Calculated properties

Compound, Space group, System, Method, Remark, Result, experimental value
NaErPd6O8, Pm-3, -, "r²SCAN, Reuss's bound at 300 K", -, r2SCAN-calculated K_Reuss at 300 K 173.3 GPa, -
Pt3In, No. 139, no spin, r2SCAN, -, cell volume per atom 16 Å^3/atom, Pt3In (Pm-3m): volume = 15.86 Å³/atom (diffraction)
Mo3N3H, No. 150, -, r2SCAN, -, cell volume per atom 10 Å^3/atom, -
Cu2O, Pn-3m, -, r2SCAN, with most of the surface rearranged, area-averaged γ of the equilibrium crystal shape (ECS) 0.86 J/m^2; flatness of the Wulff construction 1; elongation of the Wulff shape 1; sphericity of the Wulff shape 0.92; formation energy of a 5-nanometer particle -0.398 eV per atom, -
wurtzite ZnO, No. 186, -, r²SCAN+rVV10, -, formation energy -1.7 eV per atom, "formation enthalpy = -348 kJ/mol (zincite, 298 K)"
B3CN3, No. 9, -, HSE06, -, calculated minimum direct band gap 1.83 eV, -
(N2O)(CF4)2(PF5)5, No. 160, -, r²SCAN+rVV10, -, shear modulus G 5 GPa; E 14 GPa, -
ZrGaGe2(001) surface, No. 63, -, r2SCAN, -, vacuum work function 4.2 eV, -
La2Cu2Pb, No. 65, -, r2SCAN, -, cell volume per atom 25 Å^3/atom, -
SrPb2In2O8, No. 11, -, HSE06, -, calculated electronic band gap 1.2 eV, -
Zr6GeSi, No. 81, -, r2SCAN, -, shear modulus G 57 GPa; E 146 GPa, -
Ca5Mn2O8, No. 71, -, r²SCAN+U, -, largest local moment 4.33 Bohr magnetons; saturation magnetic polarisation J_s 0.00 T; energy gain of the FM state over the most stable alternative spin configuration -1 meV per magnetic atom, -
KLi2Ti4Si8O24, No. 2, -, r2SCAN, -, cell volume per atom 12 Å^3/atom, -
La3O4Cl, No. 119, no spin, r2SCAN, -, calculated minimum direct band gap 3.82 eV, -
Ni26Pt4Au2GaGe30B, Pm, -, r2SCAN, -, magnetic moment per atom 0.0 Bohr magnetons per atom, -
Al2HfO5, Pbam, (121) surface, r2SCAN, -, ionization potential 7.3 eV, -